First-principles data

When Ge3Si3N8 (space group Pm, #6) is calculated with PBEsol, the lattice constant a is 7.852 Å, the unit cell dimension b is 3.009 Å and the c-axis lattice parameter is 7.879 Å.
When TaNbO5 (space group Pmc21) is calculated with PBEsol, the lattice constant a is 3.548 Å, the unit cell dimension b is 12.01 Å and the c-axis lattice parameter is 5.648 Å.
When A-type yttria (with +1% equibiaxial strain applied parallel to (0001)) is calculated with PBE, the lattice constant a is 3.705 Å and the c-axis lattice parameter is 5.837 Å.
We ran PBEsol on CoNi (space group Fd-3m, #227) and found that its lattice constant a is 6.921 Å, its theoretical density is 9.428 g/cm³, its average nearest-neighbor distance is 2.447 Å and its shortest interatomic distance d_min is 2.447 Å.
When Ta2W2CN3 (space group Cmm2, #35) is calculated with LDA, the lattice constant a is 5.644 Å, the unit cell dimension b is 5.795 Å and the c-axis lattice parameter is 5.005 Å.
When HfVS4 (space group C2/m, #12) is calculated with PBE+D3(BJ), the lattice constant a is 12.69 Å, the unit cell dimension b is 3.413 Å and the c-axis lattice parameter is 5.926 Å.
When calcite lutetium borate (space group R-3c, #167) is calculated with PBE, the lattice constant a is 4.921 Å and the c-axis lattice parameter is 16.20 Å. In the lab, it shows a = 4.914, c = 16.21 Å (powder diffraction).
We ran LDA on W substituting for Zr in BaZrAg2Sb4 (space group P4mm) (1 in 4) and found that its lattice constant a is 4.268 Å, its c-axis lattice parameter is 10.78 Å, its average nearest-neighbor distance at the 12-coordinate dopant site is 3.137 Å and its relative change in volume per atom is -0.815 %.
When a Ga_Li center in lithium metal (space group P-3m1, #164) (substitution level 1/72) is calculated with PBEsol, the lattice constant a is 3.048 Å, the c-axis lattice parameter is 4.986 Å, the average nearest-neighbor distance at the 12-coordinate dopant site is 2.900 Å and the relative change in volume per atom is -1.627 %.
When Cd2SiMoO7 (space group Cm, #8) is calculated with PBEsol, the lattice constant a is 6.618 Å, the unit cell dimension b is 9.148 Å and the c-axis lattice parameter is 5.070 Å.
We ran PBE on a 2D form of SnGeS2Se2 and found that its lattice constant a is 3.667 Å, its average nearest-neighbor distance is 2.537 Å, its thickness t measured between outermost atomic centres is 3.024 Å, its mean bond length at the Sn site for 6-fold coordination is 2.648 Å and its mean bond length at the Ge site for 6-fold coordination is 2.541 Å.
When a Cu_Fe center in FeCoB (space group Fmmm, #69) (substitution level 1/12) is calculated with PBEsol, the lattice constant a is 4.139 Å, the unit cell dimension b is 6.944 Å, the c-axis lattice parameter is 7.126 Å, the average nearest-neighbor distance at the 15-coordinate dopant site is 2.462 Å and the relative change in volume per atom is 0.168 %.
We ran PBE on orthorhombic strontium stannate (space group Pnma, #62) and found that its lattice constant a is 5.800 Å, its unit cell dimension b is 8.172 Å, its c-axis lattice parameter is 5.774 Å, its theoretical density is 6.174 g/cm³, its average nearest-neighbor distance is 2.175 Å and its shortest interatomic distance d_min is 2.087 Å. When it is measured, a = 4.033 Å (on the paper's own axes) and the density is 6.434 g/cm³ (perovskite, from unit-cell volume).
We ran PBE on a Br_S center in stannite-type copper manganese tin sulfide (12.5% Br doping) and found that its lattice constant a is 5.616 Å, its c-axis lattice parameter is 11.03 Å, its average nearest-neighbor distance at the 4-coordinate dopant site is 2.827 Å and its relative change in volume per atom is 5.170 %.
When a Sn_Ga center in gallium arsenide (space group P-3m1, #164) (substitution level 1/18) is calculated with PBE, the lattice constant a is 3.800 Å, the c-axis lattice parameter is 6.433 Å, the average nearest-neighbor distance at the 6-coordinate dopant site is 2.816 Å and the relative change in volume per atom is 1.483 %.
When α-cesium hydrogen difluoride (space group I4/mcm, #140) is calculated with PBEsol, the lattice constant a is 6.107 Å, the c-axis lattice parameter is 7.705 Å, the theoretical density is 3.974 g/cm³, the average nearest-neighbor distance is 1.627 Å and the shortest interatomic distance d_min is 1.148 Å. In experiments on CsHF2 (I4/mcm), a = 6.14, c = 7.84 Å (α, 313 K) and the density is 3.86 g/cm³.